We ran DFT-PBEsol on LiFeW2O8 (C2/c, #15) (remark: not the ground state) and found that its largest on-site spin moment is 3.833 μ_B. In experiments on it, the ordered moment is 4.2 μB (monoclinic wolframite-type double tungstate, for Fe, 5 K, neutron powder diffraction).